Simulation summary

| compound | space group | case | functional | remark | result | lab value |
|---|---|---|---|---|---|---|
| trigonal ZnO (zinc oxide) | P3m1 | - | r2SCAN+D3(BJ)-ATM | - | mean atomic volume 11.7 Å3/atom | ZnO (P63mc): volume = 11.90 Å³/atom (293 K, diffraction) |
| rhombohedral GeSi3V4 | R3 | - | DFT-HSE06 | - | mean atomic volume 13.2 Å3/atom | - |
| L21 Co2MnSn | - | - | DFT-r2SCAN | - | density of states N(E) averaged over approximately E_F ± 0.2 eV 0.434 states/eV per atom; avg. Fermi velocity v_F 4.862 10⁵ m/s; spin polarisation near the Fermi level 17.65 %; largest on-site spin moment 3.466 μB | ordered moment = 3.6 μB (L2_1, for Mn) |
| A15 Nb3Te | - | - | HSEsol+SOC | - | density of states N(E) averaged over approximately E_F ± 0.2 eV 0.483 states/eV per atom | - |
| tetragonal As2CdSi | P-4m2 | - | DFT-HSE06 | doubtful: it includes the strain energy of another functional's geometry | E_form -0.10 eV per atom | As2CdSi (I-42d): formation enthalpy = -74.5 kJ/mol, or -0.193 eV/atom |
| In5NP4 | R3m | +3% uniaxial strain along [0001], other dimensions held | SevenNet-0 (machine-learned potential) | without LO-TO splitting | top zone-centre optical mode 429 1/cm | - |
| rhombohedral Ba2CuIO2 | R-3m | - | DFT-PBEsol | - | mean atomic volume 26.8 Å3/atom | Ba2CuIO2 (P21/m): volume = 28.10 Å³/atom (diffraction) |
| rhombohedral CaCuAl4Ge2 (calcium copper aluminum germanide) | R-3m | keeping the CaAuAl4Ge2 lattice | DFT-PBEsol | without LO-TO splitting | top zone-centre optical mode 290 1/cm | - |
| orthorhombic intermetallic HfIrCu | Cmcm | under biaxial strain of -1.6% in the (010) plane | HSE12+SOC | - | mean atomic volume 15.9 Å3/atom | - |
| rhombohedral MgSc2Te4 (magnesium scandium telluride) | R-3m | - | r2SCAN+D3(BJ) | without LO-TO splitting | top zone-centre optical mode 270 1/cm | - |
| trigonal Al2In2NP3 | P3m1 | - | TASK | doubtful: so small a gap may close between the k-points | calculated bandgap 0.10 eV | - |
| MgSc2Ru | P4/mmm | on the lattice of MgSc2Zr | DFT-PBEsol | - | lowest zone-centre optic mode frequency (negative when imaginary) 94.99 1/cm | - |
| tetragonal MgSSeZn | P-4m2 | under biaxial strain of +1% in the (001) plane | DFT-PBEsol | - | static dielectric constant 8.4 | - |
| rhombohedral InS (indium sulfide) | R-3m | - | PET-OMAD-S+D3(BJ) (machine-learned potential) | without LO-TO splitting | top zone-centre optical mode 300 1/cm | InS (Pnnm): highest zone-centre phonon = 317.6 cm⁻¹ (single crystal, 300 K, Raman scattering) |
| hexagonal intermetallic LaPt2Ag3 | P6/mmm | - | DFT-HSE06 | without LO-TO splitting | top zone-centre optical mode 245 1/cm | - |
| rhombohedral As2Ga3InSb2 | R3m | under biaxial strain of +1.5% in the (11-20) plane | r2SCAN0+SOC | - | average in-plane stress (σ_xx + σ_yy)/2 (tensile > 0) 2.141 GPa | - |
| 1T-HfS2 | P-3m1 | +2.4% axial strain in the [1-100] direction | rev-vdW-DF2 | - | calculated bandgap 0.90 eV | HfS2 (P-3m1): band gap = 1.96 eV (n-type) |
| orthorhombic Sc6AlN7 (scandium aluminum nitride) | Immm | under biaxial strain of -1.6% in the (001) plane | DFT-HSE06 | - | largest N–ligand distance in the first coordination shell 2.254 Å; out-of-plane strain ε_⊥ for the (001) orientation 0.725 % | - |
| cubic Mg3HgTe4 (magnesium mercury telluride) | P-43m | - | r2SCANh | - | mean atomic volume 33.9 Å3/atom | - |
| trigonal Ga3Ge3S2Sb3Se | P31m | - | r2SCAN+D3(BJ) | - | effective mass of electrons 0.24 m0 | - |
| tetragonal MgZn4O5 (magnesium zinc oxide) | I-4m2 | - | MACE-MPA-0 (machine-learned potential) | without LO-TO splitting | top zone-centre optical mode 564 1/cm | - |
| hexagonal In2As (indium arsenide) | P6_3/mmc | - | TM | - | mean atomic volume 22.7 Å3/atom | - |
| α-As2Te3 | C2/m | under biaxial strain of +2% in the (001) plane | SCAN+rVV10 | - | calculated bandgap 0.41 eV | unstrained As2Te3 (C2/m): band gap = 1.0 eV (298 K) |
| rhombohedral TlAg2InCl6 (thallium silver indium chloride) | R-3 | - | EV93 | - | average high-frequency dielectric constant 3.187; direction-averaged n(0) 1.785 | - |
| MgCd3 | Pm-3m | on the lattice of MgIn3 | DFT-HSE06 | - | calculated bandgap 0.00 eV | unstrained MgCd3 (DO_19, P63/mmc): band gap = 0 eV (a metal, no gap) |
| NaLaSn2O6 | R3 | - | DFT-PBEsol | - | mass per unit volume 6.411 g/cm^3; nearest-neighbor distance averaged over all atoms 2.114 Å; unit cell dimension a 5.681 Å; unit-cell edge length c 13.77 Å; average nearest-neighbor distance at the 6-coordinate Sn site 2.060 Å | - |
| hexagonal Mg7Sb (magnesium antimonide) | P-6m2 | - | DFT (LDA) | - | mean atomic volume 21.7 Å3/atom | - |
| monoclinic ScInTe2 (scandium indium telluride) | C2/m | - | MS2 | - | calculated bandgap 0.00 eV | - |
| orthorhombic BaTa2O6 (barium tantalum oxide) | Pbam | - | DFT-PBEsol | doubtful: two programs disagree under PBEsol; without LO-TO splitting | top zone-centre optical mode 825 1/cm | - |
| Cd2AsI | I-42d | - | PBEsol+D3 | - | mean atomic volume 31.2 Å3/atom | - |
| orthorhombic In2GaAlP4 (indium gallium aluminum phosphide) | Amm2 | - | HISS+SOC | - | calculated minimum direct energy gap 2.293 eV | - |
| cubic CuAl5O8 (copper aluminum oxide) | F-43m | - | PBEsol+D3(BJ) | - | E_form -2.80 eV per atom | - |